DFT results

ordered Cd₀.₅Zn₀.₅MnSe₂ (Pm), (100) plane strained biaxially by +1.5% by PBE => V/N 26.1 Å³/atom
HfSiO₄ (P4̄m2) by SevenNet-l3i5+D3(BJ) (machine-learned potential) => V/N 10.1 Å³/atom [experiment: HfSiO4 (I41/amd): volume 10.73 Å³/atom (diffraction)]
ordered CdS₀.₅Se₀.₂₅Te₀.₂₅ (Pmmm) by PBEsol (remark: doubtful) => density of states N(E) averaged over approximately EF ± 0.2 eV 0.163 states/eV per atom
InGaPSb (P3m1) by PET-OMat-S (machine-learned potential) => V/N 28.3 Å³/atom
PbZnCd₃SeTe₄ (C222) by PET-OMat-S (machine-learned potential) => bulk modulus B 34 GPa
Pt₆GeSi₂ (P6̄), uniaxial strain ∥ [0001]: +2% by PBEsol => density of states N(E) averaged over approximately EF ± 0.2 eV 0.210 states/eV per atom, strain energy per atom 1.603 meV per atom, axial stress under uniaxial loading (tensile positive) 1.771 GPa
GaB₃N₂P₂ (Cm), (001) plane strained biaxially by +2% by GFN1-xTB (tight binding) => calculated bandgap 0.00 eV
CdCl2, sheet by LDA => directionally averaged hole effective mass (harmonic mean) 0.964 mₑ
RuNiAl3 (I4mm) by PBE => bulk modulus B 159 GPa
PCoS₃ (P4mm) by rev-vdW-DF2 => calculated bandgap 0.00 eV
ordered In₀.₂₅Ga₀.₂₅Al₀.₅As₀.₇₅Sb₀.₂₅ (P2₁), pressure: 6 GPa by PBEsol => distance from aluminum to the furthest atom in its first coordination sphere 2.566 angstrom, volumetric strain -7.656 %
YRu2P2 (I4/mmm) by PET-OMat-S (machine-learned potential) => V/N 15.7 Å³/atom
Sn3GeO8 (C2/m), +3% biaxial strain in the (001) plane by PBE => CBM effective mass 0.16 mₑ
ordered PdTe₀.₅Se₁.₅ (P2₁), uniaxial strain ∥ [001]: +1% by PET-OMat-S (machine-learned potential) => V/N 21.8 Å³/atom
LuAlGa2O6 (Cm) by PBEsol (remark: doubtful) => directionally averaged hole effective mass (harmonic mean) 0.875 mₑ
Ni₂Pt₃PdFe₂ (Pmmm) by TPSS => net magnetization 1.19 μB per atom